Calculated properties

PtSeTe (space group No. 156) by r2SCAN+rVV10 (remark: without LO-TO splitting) => highest Γ-point phonon frequency 194 1/cm
Al₆WTi (space group No. 123), -2.4% biaxial strain in the (001) plane by EAM (force field) (remark: without LO-TO splitting) => highest Γ-point phonon frequency 295 1/cm
AgS₄I (space group No. 88) by PET-OMat-S (machine-learned potential) (remark: without LO-TO splitting) => highest Γ-point phonon frequency 597 1/cm
NiGe₂ (nickel digermanide) (space group No. 164) by MACE-MPA-0 (machine-learned potential) (remark: without LO-TO splitting) => highest Γ-point phonon frequency 196 1/cm
LiI (lithium iodide) (space group No. 225), at 4 GPa by DFT-PBE (remark: without LO-TO splitting) => highest Γ-point phonon frequency 207 1/cm; vs measured: LiI (Fm-3m): highest zone-centre phonon 144 cm⁻¹ (film, far-infrared transmission)
Sn₂Si₂SO₇ (space group No. 8) by SevenNet-l3i5 (machine-learned potential) (remark: without LO-TO splitting) => highest Γ-point phonon frequency 997 1/cm
ordered TiSi₀.₅Ge₀.₅ (space group No. 10), +3% biaxial strain in the (001) plane, other dimensions held by DFT-PBEsol (remark: without LO-TO splitting) => highest Γ-point phonon frequency 313 1/cm
AgCaAs (space group No. 189), +1.6% biaxial strain in the (0001) plane by DFT (r2SCAN) (remark: without LO-TO splitting) => highest Γ-point phonon frequency 229 1/cm
TaSbMo₂O₁₁ (space group No. 160) by PET-OMat-S+D3(BJ) (machine-learned potential) (remark: without LO-TO splitting) => highest Γ-point phonon frequency 1003 1/cm
SnSi₅ (space group No. 156), +1.2% shear strain between [0001] and [11-20] by DFT-PBEsol (remark: without LO-TO splitting) => highest Γ-point phonon frequency 481 1/cm
ordered MgHf₀.₅Ti₀.₅O₃ (space group No. 107) by DFT-PBEsol (remark: without LO-TO splitting) => highest Γ-point phonon frequency 851 1/cm
ZnSnPAs (space group Pmm2) by DFT-PBE (remark: without LO-TO splitting) => highest Γ-point phonon frequency 300 1/cm
TaNbP2 (space group Imm2), +2.4% biaxial strain in the (010) plane by DFT (r2SCAN) (remark: without LO-TO splitting) => highest Γ-point phonon frequency 386 1/cm
Pt4Bi7Sb (space group R3) by PET-MAD-S 1.6 (machine-learned potential) (remark: without LO-TO splitting) => highest Γ-point phonon frequency 152 1/cm
ordered Si₀.₃₇₅Ge₀.₆₂₅ (space group No. 215), +1% biaxial strain in the (001) plane, other dimensions held by Tersoff (force field) (remark: without LO-TO splitting) => highest Γ-point phonon frequency 430 1/cm
AuCa₂N (space group No. 225) by DFT-PBEsol (remark: without LO-TO splitting) => highest Γ-point phonon frequency 219 1/cm